* Sc2GeSi [#38]: DFT (PBE) density of states within about 0.2 eV of the Fermi level 0.503 states/eV per atom, mean Fermi velocity 4.423 10⁵ m/s
* Al5InN6 [#123]: DFT-LDA formation energy -1.24 eV/atom
* Al3PAs2 [#44]: GFN1-xTB (tight binding) (remark: without LO-TO splitting) highest zone-center phonon 404 cm-1
* InBr [#63]: rev-vdW-DF2 (remark: without LO-TO splitting) highest zone-center phonon 95 cm-1
* CsCl-type LaZn [Pm-3m], -2% biaxial strain in the (111) plane: DFT (PBE) density of states within about 0.2 eV of the Fermi level 1.046 states/eV per atom, mean Fermi velocity 4.126 10⁵ m/s, energy relative to the unstrained cell 7.612 meV/atom, mean in-plane stress, positive in tension -2.269 GPa
* Sn2ZrTiO6 [#225], constrained to the Pb2ZrTiO6 lattice: DFT-LDA calculated band gap 1.74 eV
* spinel CdAl2O4 [#227]: MACE-MPA-0 (machine-learned potential) formation energy -2.58 eV/atom [measured: formation enthalpy -1917 kJ/mol, or -2.838 eV/atom (298 K, Kubaschewski's thermochemical tables)]
* Si2N2O [Cmc21], +2% uniaxial strain along [100], other dimensions held: PET-OMat-S (machine-learned potential) (remark: without LO-TO splitting) highest zone-center phonon 1010 cm-1
* HfSiN2O [P21], on the lattice of GeSiN2O: DFT (PBE) lowest optical phonon at the zone centre (negative if imaginary) 94.88 cm⁻¹, mean electronic relative permittivity 4.458, long-wavelength refractive index (mean over directions) 2.111
* ScGa3O6 [#146]: DFT (PBE) electron effective mass 0.31 m_e
* Bi3SbSeTe5 [#6], uniaxially strained by -0.8% along [100]: GFN1-xTB (tight binding) energy relative to the unstrained cell 0.230 meV/atom, uniaxial stress, positive in tension -0.317 GPa
* TiBiO3 [#221]: r2SCAN meta-GGA density of states within about 0.2 eV of the Fermi level 0.444 states/eV per atom, spin polarisation near the Fermi level 14.20 %, largest spin moment on one atom 0.203 μB